According to vdW-DF-cx, Fe₆NbSn₆ (P6/mmm) has a net magnetic moment μ of 1.0 μB/atom.
At the PW91 level, C₂SiV (P3m1) shows a net magnetic moment μ of 0.1 μB/atom.
At the DFT (PBEsol) level, CoNiPd₂ (Cm) shows a net magnetic moment μ of 0.8 μB/atom.
According to DFT (PBE), Mn2CoNi (Pmmm) (+2.25% biaxial strain in the (100) plane, other dimensions held) has a net magnetic moment μ of 0.3 μB/atom.
According to PBE+U, EuMgF4 (Cmcm) has a net magnetic moment μ of 1.2 μB/atom.
At the r2SCAN meta-GGA level, tetragonal SRO (I4/mcm) shows a net magnetic moment μ of 0.4 μB/atom. Measurements on SrRuO3 (GdFeO3-type orthorhombic perovskite, Pnma) find a saturation moment per atom of 0.32 μB (approximate).
At the DFT (PBEsol) level, MnZnSe2 (P-6m2) shows a net magnetic moment μ of 1.2 μB/atom.
According to WC, double perovskite barium iron molybdate (Fm-3m) has a net magnetic moment μ of 0.4 μB/atom. When Ba2FeMoO6 (Fm-3m) is measured, the saturation moment per atom is 0.36 μB (powder, SQUID magnetometry).
At the revTPSS level, F₃LiV (R-3) ((0001) plane strained biaxially by -4.5%, remaining dimensions unchanged) shows a net magnetic moment μ of 0.0 μB/atom.
According to DFT (PBE), AlLa₂MnO₆ (R-3) (at the lattice parameters of La₂MnFeO₆) has a net magnetic moment μ of 0.4 μB/atom.
At the DFT (PBEsol) level, CGaGeV (P3m1) (under 4.5 GPa) (remark: doubtful) shows a net magnetic moment μ of 0.0 μB/atom.
At the DFT-LDA level, Li3FeN2 (Ibam) (+2.4% uniaxial strain along [010]) shows a net magnetic moment μ of 0.0 μB/atom.
According to DFT-LDA, AgCr₂CuSe₄ (Cm) ((001) biaxial strain, ε = +2%) has a net magnetic moment μ of 0.7 μB/atom.
At the DFT (PBE) level, CoMo₆Pt (Pm-3) shows a net magnetic moment μ of 0.2 μB/atom.
According to DFT (PBEsol), RuCo (Cm) (-1.5% uniaxial strain along [001]) has a net magnetic moment μ of 0.2 μB/atom.
According to DFT-LDA, Co₄Fe₅Pt (P4/mmm) has a net magnetic moment μ of 2.0 μB/atom.